Calculated properties

crystal, symmetry, case, method, remark, result, experiment
Sn2S3Se, C2/m, "sheet, 2 layers", DFT-LDA, -, calculated Eg (direct) 0.878 eV, -
wurtzite silicon carbide, -, -, HSE06@PBE, -, calculated electronic band gap 3.21 eV, band gap 3.3 eV (2H)
Hf3SnSe8, P-3m1, "sheet, 1 layer", DFT (PBEsol), -, calculated electronic band gap 0.00 eV, -
ε-FeSi-type nickel monosilicide, -, "(001) face, 6.8 Å film", DFT (PBEsol), -, DOS within ~0.2 eV of EF 0.383 states/eV per atom, -
Ge2Ni2Y, I4/mmm, "(100) face, 4.1 Å film", DFT (PBE), -, mean NN distance 2.398 Å; film thickness (nucleus to nucleus) 2.743 Å; closest atom–atom distance 2.329 Å, -
CrN2Ta, P-6, -, r2SCAN meta-GGA, -, magnetization M 0.33 μB per atom, -
GaSc, Pm-3m, "(110) face, 9.5 Å film", DFT-LDA, doubtful: it includes the strain energy of another functional's geometry, surface energy per unit area 1.45 J m⁻², -
L11 CuNi, R-3m, "(10-10) face, 4.3 Å film", DFT (PBEsol), -, DOS within ~0.2 eV of EF 1.169 states/eV per atom; spin polarization near EF -60.08 %, -
VCoAg, Imm2, "(100) surface, 4.4 Å film", PW91, doubtful, DOS within ~0.2 eV of EF 1.263 states/eV per atom, -
ReSb4, P-1, "(010) surface, 12.9 Å film", optB88-vdW, -, vacuum work function 4.64 eV, -
CuAu-ordered GaInP2, -, -, PBE+D4, -, bulk modulus 74 GPa, -
AlRhTh, P-62m, -, DFT (PBEsol), -, bulk modulus 128 GPa, -
Na2BrCl, P4/mmm, -, DFT (PBEsol), -, "orientationally averaged electronic relative permittivity εr,∞ 2.747; static refractive index n(0) averaged over directions 1.657; signed birefringence (nε − nω) -0.003", -
HfZrS4, C2/m, "sheet, 2 layers", PBE+D3(BJ), doubtful, me* 0.49 m_0, -
diamond cubic silicon, Fd-3m, "(110) face, 3.8 Å film, hydrogen-capped", DFT-LDA, -, ionization energy 5.22 eV, -
Al5GaN6, P3m1, "carbon atom occupying a nitrogen lattice site (site 5 of 6), 16.7% C", PBE+D3(BJ), -, calculated largest spacing between adjacent energy levels near the Fermi level 2.022 eV; calculated E_gap (HOMO-LUMO) 0.000 eV, -
zinc-blende ZnTe, -, -, PBE+D3(BJ), -, calculated Eg (direct) 1.286 eV, band gap 2.28 eV (298 K)
Fe6PdPt, P4/mmm, -, DFT (PBEsol), -, lattice parameter along the a axis 5.169 Å; length of lattice vector c 3.703 Å, -
MoO6Ta2V, R3, -, r2SCAN meta-GGA, doubtful: the cell and its end members may not have kept one structure, mixing enthalpy with respect to R3 V3MoO6 and R3 Ta3MoO6 -96.38 meV per atom, -
Ga3AlN4, C2/m, "(010) surface, 4.5 Å film", PET-OMat-S (machine-learned potential), -, surface energy per unit area 2.16 J m⁻², -
BN (boron nitride), P-6m2, "sheet, 2 layers", DFT-LDA, doubtful, electron affinity 1.92 eV, "BN (cubic, F-43m): electron affinity -0.3 eV"
BiTeCl, P63mc, "sheet, 4 layers", HSE06 hybrid DFT, "doubtful: the step to a band edge, which was taken from another method's bands, may not hold here", calculated electronic band gap 0.00 eV, "BiTeCl (P63mc): band gap 0.77 eV (an absorption edge that doping may raise slightly, at 5 K, by infrared transmission, on thin flakes)"
HfSSe, P3m1, "P substituting for Se, 1 in 9", DFT-LDA, doubtful, total spin magnetic moment of the cell 0.002 μB; maximum site-projected spin moment 0.000 μB, -
NbO10TaV2, P4, "nitrogen atom occupying an oxygen lattice site (site 1 of 4), 10% N", PBEsol+U, -, calculated largest spacing between adjacent energy levels near the Fermi level 0.985 eV; calculated E_gap (HOMO-LUMO) 0.000 eV, -